According to HISS, a (100)-oriented film of PtTi2 (about 8 Å thick, with Cu for the outermost Pt) has a calculated band gap of 0.00 eV.

At the B1WC level, HfS2Cl2 (C2/m, #12) shows a calculated band gap of 2.58 eV.

At the B1WC level, Sc2TaNbO8 (Immm) shows a calculated band gap of 3.66 eV.

According to DFT-HSE06, Cd4ZnTe5 (I-4) has a calculated band gap of 1.60 eV. Experimentally, Cd4ZnTe5 (alloy, F-43m) has a band gap of 1.57 eV (300 K, optical transmission cut-on).

At the DFT-HSE06 level, BaAsF(001) (Cmcm, #63) (6.5 Å film) shows a calculated band gap of 0.44 eV.

According to DFT (LDA), Al3Cu2Ag3 (R3m, #160) has a calculated band gap of 0.00 eV.

According to DFT-HSE06, Ni3Cu2Co2 (P-1, #2) has a calculated band gap of 0.00 eV.

At the DFT-PBEsol level, trinickel aluminide(001) (Pmmn, #59) (4.3 Å film) shows a calculated band gap of 0.00 eV. Measurements on bulk Ni3Al (Cu3Au type, Pm-3m) find a band gap of 0 eV (a metal, no gap).

According to HISS, La5YAg4 (P4/mmm) has a calculated band gap of 0.00 eV.

At the r2SCAN+D4 level, a sheet of LiCN4H2O (P-1) (1 layer) shows a calculated band gap of 4.59 eV.

According to DFT-HSE06, Ag2Cr2SbS6 (C2/m, #12) has a calculated band gap of 0.65 eV.

At the DFT-HSE06 level, Na2LaTcN4 (C2) shows a calculated band gap of 2.23 eV.

According to HSE12, ordered Ge0.25Si0.75(001) (Pmmn, #59) (16.4 Å film, hydrogen-capped) has a calculated band gap of 1.76 eV.

According to DFT-HSE06, TiZr2O6(001) (P42/mnm, #136) (14.1 Å film) has a calculated band gap of 3.97 eV.

According to DFT-r2SCAN, Sn6PdPt2(10-10) (P-3m1, #164) (7.9 Å film) has a calculated band gap of 0.00 eV.

At the r2SCAN+rVV10 level, AlNbTi(11-20) (P63/mmc, #194) (9.2 Å film) shows a calculated band gap of 0.00 eV.